HSE06 predicts that Zr$_{3}$TiSb$_{4}$ (space group P$\bar{3}$m1) has a calculated bandgap energy of 0.00 eV.
PBEsol gives CrCoCuSn (space group P4/nmm) an average volume per atom of 13.6 A^3/atom.
PBEsol predicts that FePd$_{7}$ (space group Fm$\bar{3}$m) (+1.5% equibiaxial strain in (110)) has a density of states N(E) averaged over approximately E$_{F}$ ± 0.2 eV of 1.339 states/eV per atom, a spin polarization ratio near the Fermi energy of -32.81 %, a max. atomic spin moment m$_{s}$ of 3.315 μB, a magnetocrystalline anisotropy K per atom (K > 0 for an easy axis) of 0.003 meV atom⁻¹, a MAE density (easy axis if positive) of 0.037 MJ/m³ and an orbital magnetic moment μ$_{L}$ of the most magnetic species of 0.079 μB.
r²SCAN predicts that UO3 (space group P6/mmm) has a threshold energy for strong absorption (10 per micrometer) of 1.920 eV, a reflectivity at 589 nm of 35.67 %, a refractive index at a wavelength of 589 nm of 3.784, an extinction coefficient at 589 nm of 0.802, a refractive index at a wavelength of 193 nm of 2.166 and an extinction coefficient at 193 nm of 1.760.
PBEsol gives FeGaO4 (space group I41md) an average volume per atom of 9.4 A^3/atom.
r²SCAN predicts that Mg$_{2}$SiGeO$_{6}$ (space group P1) (+1.5% uniaxial strain parallel to [001]) has a CBM effective mass of 0.43 mₑ.
PBEsol gives Cs$_{4}$RbAuO$_{2}$Se (space group P4/mmm) a formation energy per atom of -1.06 eV atom⁻¹.
MACE-MPA-0 (machine-learned potential) predicts that CoPt2Ni9 (space group P4/mmm) has a formation energy per atom of -0.04 eV atom⁻¹.
PBE0@PBE predicts that NaSrHfNbO$_{6}$ (space group F$\bar{4}$3m) (+3% (001) biaxial strain, out-of-plane dimension fixed) has a calculated bandgap energy of 4.92 eV.
PET-OMat-S (machine-learned potential) gives YLuFe$_{2}$CGe$_{2}$ (space group Cm) a Voigt–Reuss–Hill shear modulus of 65.14 GPa, a VRH Young's modulus of 164.8 GPa, a VRH Poisson's ratio of 0.265, a longitudinal wave speed c$_{L}$ in a polycrystal of 5.047 km/s, a polycrystalline shear wave velocity of 2.853 km/s and an elastic-constant Debye temperature T$_{D}$ of 376.5 K.
PBEsol gives V$_{2}$FePt$_{9}$ (space group P4/mmm) an average volume per atom of 14.4 A^3/atom.
PBEsol predicts that UWB4 (space group Cmmm) (+1% biaxial strain in the (001) plane) has a density of states N(E) averaged over approximately E$_{F}$ ± 0.4 eV of 0.831 states/eV per atom, a spin polarization ratio near the Fermi energy of 14.70 %, an elastic strain energy of 2.668 meV atom⁻¹ and an average of the two in-plane principal stresses (tension taken as positive) of 4.228 GPa.
PBEsol predicts that SrCaMgPAs (space group Cmc2$_{1}$) (+3.6% equibiaxial strain in (100)) has a calculated direct band gap of 1.212 eV.
PET-OMat-S (machine-learned potential) predicts that Mg$_{4}$As$_{2}$N (space group I4/mmm) (remark: without LO-TO splitting) has an ω$_{max}$(Γ) of 574 cm^-1.
revM06 predicts that Bi$_{3}$SbS$_{3}$ (space group P2$_{1}$/m) (+1% equibiaxial strain in (100)) has a calculated bandgap energy of 2.29 eV.
Experimentally, UPt (Cmcm) has a saturation moment per atom of 0.113 μB (CrB type). WC gives UPt (space group Cmcm) (remark: doubtful: a label or description may not fit the structure that was computed) a net magnetic moment μ of 0.44 μ_B/atom.
SevenNet-0 (machine-learned potential) gives Hf4CN (space group I41md) (remark: without LO-TO splitting) an ω$_{max}$(Γ) of 549 cm^-1.
PBE0-1/3 gives SrNiBr$_{6}$ (space group R$\bar{3}$) a calculated direct band gap of 2.701 eV.
HSE06 predicts that Mg2HgCdSe4 (space group P3m1) has a stiffness matrix element C33 of 79.97 GPa, a stiffness matrix element C44 of 14.34 GPa, a VRH Poisson's ratio of 0.351, a longitudinal wave speed c$_{L}$ in a polycrystal of 3.761 km/s, a polycrystalline shear wave velocity of 1.803 km/s and an elastic-constant Debye temperature T$_{D}$ of 199.3 K.
PBEsol predicts that FrAg2CuTe2 (space group C2/m) has a directionally averaged hole effective mass (harmonic mean) of 0.468 mₑ, a Voigt–Reuss–Hill shear modulus of 6.65 GPa, a VRH Young's modulus of 17.10 GPa, a VRH Poisson's ratio of 0.286 and a longitudinal wave speed c$_{L}$ in a polycrystal of 1.971 km/s.
In experiments on Sn2TiO4 (P42/mbc), the optical gap is 1.5 eV (roughly, the onset of the photovoltage, at an unstated temperature, by surface photovoltage spectroscopy, on a powder). PBE0 predicts that Sn$_{2}$TiO$_{4}$ (space group P4$_{2}$/mbc) (+4.5% equibiaxial strain in (001)) has a calculated direct band gap of 2.983 eV.
PBEsol gives CsTaCl$_{6}$ (space group R$\bar{3}$) a D$_{calc}$ of 3.444 g/cm³, a mean NN distance of 2.509 Å, a unit cell dimension a of 6.852 Å, a unit-cell parameter c of 18.73 Å and a mean distance between the Cl site and its first-shell neighbors of 2.354 Å.
HSE06+D3(BJ) gives HfZrV$_{2}$Se$_{8}$ (space group P2/m) (P = 4 GPa) a net magnetic moment μ of 0.17 μ_B/atom.
PBEsol gives Au$_{2}$Cu$_{4}$Sn$_{3}$ (space group C2/m) a D$_{calc}$ of 10.60 g/cm³, a mean NN distance of 2.589 Å, a unit cell dimension a of 8.691 Å, a b of 4.213 Å, a unit-cell parameter c of 9.073 Å and an angle β between the conventional lattice vectors a and c of 108.8 deg.
PBEsol predicts that Mg$_{2}$Ni$_{2}$Ga$_{3}$ (space group C2/m) has a density of states N(E) averaged over approximately E$_{F}$ ± 0.2 eV of 0.305 states/eV per atom.
LDA gives pyrite LiO$_{2}$ a density of states N(E) averaged over approximately E$_{F}$ ± 0.4 eV of 1.120 states/eV per atom.
r²SCAN predicts that Au$_{3}$NO$_{3}$Se (space group R3c) has a K$_{0}$ of 59 GPa.
r²SCAN predicts that Fe5Co6Ga (space group Cmmm) (+2.25% shear strain between [001] and [010]) has a net magnetic moment μ of 2.07 μ_B/atom.
PBEsol predicts that NaBaAgTiS$_{4}$ (space group I$\bar{4}$) (remark: without LO-TO splitting) has an ω$_{max}$(Γ) of 410 cm^-1.
PBEsol gives Sc$_{3}$RuIr$_{2}$Al$_{3}$ (space group P$\bar{6}$2m) an average volume per atom of 16.4 A^3/atom.
Measurements on Ag (cubic close-packed, Fm-3m) at ambient pressure find a density of 10.5 g/cm³. r²SCAN gives body-centered cubic Ag (P = 2 GPa) a unit cell dimension a of 3.245 Å, a D$_{calc}$ of 10.48 g/cm³, a mean NN distance of 2.810 Å and a ⟨d⟩ from the Ag site to its 8 NNs of 2.810 Å.
PBEsol predicts that Hf$_{2}$CoIn (space group P4/mmm) (remark: without LO-TO splitting) has an ω$_{max}$(Γ) of 163 cm^-1.